1. BaRh2Sn (R-3m), +1.5% uniaxial strain along [0001], other dimensions held: r2SCAN meta-GGA (remark: without LO-TO splitting) ω_max(Γ) 210 1/cm
2. NiAs-type AlAs (P63/mmc), -1% uniaxial strain along [0001]: GGA-PBEsol (remark: without LO-TO splitting) ω_max(Γ) 402 1/cm [lab value: unstrained AlAs (zinc blende, F-43m): highest zone-centre phonon = 363 cm⁻¹ (Raman)]
3. AgAlTe2 (Pmn21), +0.8% equibiaxial strain in (100): PET-OMat-S (machine-learned potential) (remark: without LO-TO splitting) ω_max(Γ) 333 1/cm
4. KLi2F3 (Immm): HISS (remark: without LO-TO splitting) ω_max(Γ) 483 1/cm
5. InSn (P4/mmm), under uniaxial strain of +2% in the [100] direction, other dimensions fixed: r2SCAN meta-GGA (remark: without LO-TO splitting) ω_max(Γ) 76 1/cm
6. zinc-blende CdTe (F-43m), uniaxial strain ε = +0.8% along [110]: r2SCAN meta-GGA (remark: without LO-TO splitting) ω_max(Γ) 136 1/cm [lab value: unstrained CdTe (F-43m): highest zone-centre phonon = 141 cm⁻¹ (Raman scattering)]
7. CaBiO3 (R3): r²SCAN+D3(BJ)-ATM (remark: without LO-TO splitting) ω_max(Γ) 598 1/cm
8. AgAlGeO4 (I-4): MACE-MPA-0 (machine-learned potential) (remark: without LO-TO splitting) ω_max(Γ) 834 1/cm
9. Mg2V2O7 (C2/m): PET-MAD-S 1.6 (machine-learned potential) (remark: without LO-TO splitting) ω_max(Γ) 896 1/cm
10. GeB2ZrS3O3 (P1): PBE0-1/3 (remark: without LO-TO splitting) ω_max(Γ) 1352 1/cm
11. ThCr2Si2-type SrCo2Si2, +0.5% equibiaxial strain in (001): HSE06 hybrid DFT (remark: without LO-TO splitting) ω_max(Γ) 401 1/cm
12. Mg2CdZn2O5 (R3m): r2SCAN meta-GGA (remark: without LO-TO splitting) ω_max(Γ) 649 1/cm
13. Sc6As2PS3 (C2/m): PET-OMAD-S (machine-learned potential) (remark: without LO-TO splitting) ω_max(Γ) 343 1/cm
14. K2AgIrCl6 (P-3m1), uniaxial strain ε = +0.5% along [1-100]: HSE06 hybrid DFT (remark: without LO-TO splitting) ω_max(Γ) 323 1/cm
15. TaMo2SiC4 (P3m1): GGA-PBEsol (remark: without LO-TO splitting) ω_max(Γ) 743 1/cm
16. Mg6SeTe5 (R3): GGA-PBEsol (remark: without LO-TO splitting) ω_max(Γ) 276 1/cm
17. RbKS5 (Cm): r2SCAN meta-GGA (remark: without LO-TO splitting) ω_max(Γ) 496 1/cm
18. Zn5S2SeTe2 (Cm), ε_biax = +2% in the (001) plane, all other strains zero: HSE06 hybrid DFT (remark: without LO-TO splitting) ω_max(Γ) 292 1/cm
19. orthorhombic perovskite BiInO3 (Pna21), ε_biax = +1.5% in the (010) plane, all other strains zero: PET-OMat-S (machine-learned potential) (remark: without LO-TO splitting) ω_max(Γ) 533 1/cm
20. Pt3Ni2Cu (P4/mmm): PET-OMat-S (machine-learned potential) (remark: without LO-TO splitting) ω_max(Γ) 235 1/cm
21. TaNbV4 (F-43m): HSE06 hybrid DFT (remark: without LO-TO splitting) ω_max(Γ) 312 1/cm
22. γ-InSe (R3m), +3.38% shear strain between [1-100] and [11-20]: rVV10 (remark: without LO-TO splitting) ω_max(Γ) 211 1/cm [lab value: unstrained InSe (gamma (layered), R3m): highest zone-centre phonon = 227 cm⁻¹ (Raman)]
23. BaMgO2 (P4/nmm): vdW-DF3-opt2 (remark: without LO-TO splitting) ω_max(Γ) 539 1/cm
24. Cu2GaSi (P4/mmm): PET-OMat-S (machine-learned potential) (remark: without LO-TO splitting) ω_max(Γ) 246 1/cm